{"formula": "La-Pd-Ga-Zn compound LaPdGaZn", "sg": "R3m, no. 160", "xc": "PBEsol", "bulk modulus [GPa]": 84}
{"formula": "Cd5HgSe4Te2", "sg": "P3m1", "xc": "PET-OMat-S (machine-learned potential)", "bulk modulus [GPa]": 40}
{"formula": "ordered GeSe0.5Te0.5", "sg": "R3m, no. 160", "xc": "rVV10", "bulk modulus [GPa]": 30, "experimental value": "GeSe0.5Te0.5 (alloy, R3m): bulk modulus 43 GPa (synchrotron powder XRD in a diamond anvil cell)"}
{"formula": "BaVAsO6", "sg": "P312", "xc": "PBEsol", "bulk modulus [GPa]": 107}
{"formula": "strontium zinc sulfide (Sr4ZnS5)", "sg": "I4/mmm, no. 139", "xc": "SevenNet-l3i5+D3(BJ) (machine-learned potential)", "bulk modulus [GPa]": 54}
{"formula": "ordered W1.5Mo3.5Ta", "sg": "Immm, no. 71", "xc": "EAM (force field)", "bulk modulus [GPa]": 269}
{"formula": "tungsten iridium oxide (WIr3O8)", "sg": "R-3, no. 148", "xc": "PET-MAD-S 1.6 (machine-learned potential)", "bulk modulus [GPa]": 260}
{"formula": "Ti2SiC", "sg": "R3m, no. 160", "xc": "PET-OMat-S (machine-learned potential)", "bulk modulus [GPa]": 163}